First-principles data

With DFT-PBEsol, we obtain for vanadium substituting for Zr in a sheet of Hf2ZrS4Se2 (1 of 4 replaced) a net spin moment of the cell of 1 μB and a largest spin moment on one atom of 0.913 μB.
Calculations on the (100) surface of Ga4P3Sb [I-42m] (14.0 Å film) with optPBE-vdW yield an ionization potential of 4.81 eV.
With HSEsol, we obtain for the Ni-Mn-Fe compound Ni6MnFe5 [Cm] a density of states within about 0.4 eV of the Fermi level of 0.338 states/eV per atom, a spin polarisation near the Fermi level of -32.60 % and a largest spin moment on one atom of 3.745 μB.
Calculations on ZrPt8 [I4/mmm] with DFT (r2SCAN) yield a lattice constant a of 8.442 Å, a lattice constant c of 3.970 Å, a density of 19.39 g/cm³, a mean distance to the nearest neighbour of 2.795 Å and a shortest distance between two atoms of 2.787 Å. In experiments on it, a = 8.411, c = 3.96 Å (polycrystal, X-ray diffraction at room temperature).
Calculations on the (100) face of Sc-Zr-In compound ScZr2In3 [Cmmm] (13.2 Å thick) with hybrid DFT (HSE06) yield a work function of 3.86 eV.
Calculations on Ca2NbN3 [C2/c] with DFT (r2SCAN) yield a hole mass (harmonic mean over directions) of 0.587 m_e.
Calculations on a neutral native Ge interstitial (Ge_i) in Mn4GeS8 [R-3m] (26-atom supercell, referenced to the pure elements) with r2SCAN+rVV10 yield a formation energy of 0.10 eV.
With DFT (r2SCAN), we obtain for FrSnBr3 [Pm-3m] a lattice constant a of 5.855 Å.
With HSE12, we obtain for the (111) face of Mg2RuH6 (magnesium ruthenium hydride) [Fm-3m] (15.2 Å thick) an ionization potential of 6.44 eV.
Calculations on Cl substituting for Br (ClBr) in KIBr2 [R-3m] (1 of 14 replaced) with DFT (r2SCAN) yield a lattice constant a of 5.204 Å, a mean distance from the doped site to its nearest neighbour of 2.619 Å and a change in volume per atom of -1.404 %.
With r2SCAN+rVV10, we obtain for MoCrAs2P2 [Cm] a theoretical band gap of 0.00 eV.
Calculations on the anti-B-sesquioxide-type Mg3N2 (100) surface [C2/m] (15.3 Å thick) with hybrid DFT (HSE06) yield an ionization potential of 4.65 eV.
With SevenNet-l3i5 (machine-learned potential), we obtain for Hf3Co2NiSi3 (hafnium cobalt nickel silicide) [P3m1] a shear modulus (Hill average) of 32.52 GPa, a Young's modulus (Hill average) of 90.82 GPa, an elastic constant C11 of 180.6 GPa, an elastic constant C12 of 130.3 GPa, an elastic constant C13 of 131.4 GPa and an elastic constant C33 of 166.1 GPa.
Calculations on the (10-10) face of YZrN2 (yttrium zirconium nitride) [R-3m] (9.5 Å thick) with DFT (r2SCAN) yield a surface energy of 2.63 J/m2.
Calculations on a neutral S vacancy (6-fold site) in Bi2S3 [P-1] (30-atom cell) with DFT (r2SCAN) yield a mean outward shift of the defect site's first shell of neighbours of -0.070 Å and a largest shift of a host atom of 0.122 Å.
Calculations on the (001) face of TiMnO4 (titanium manganese oxide) [P2/c] (9.7 Å thick) with DFT (r2SCAN) (remark: not the ground state) yield a largest spin moment on one atom of 2.578 μB.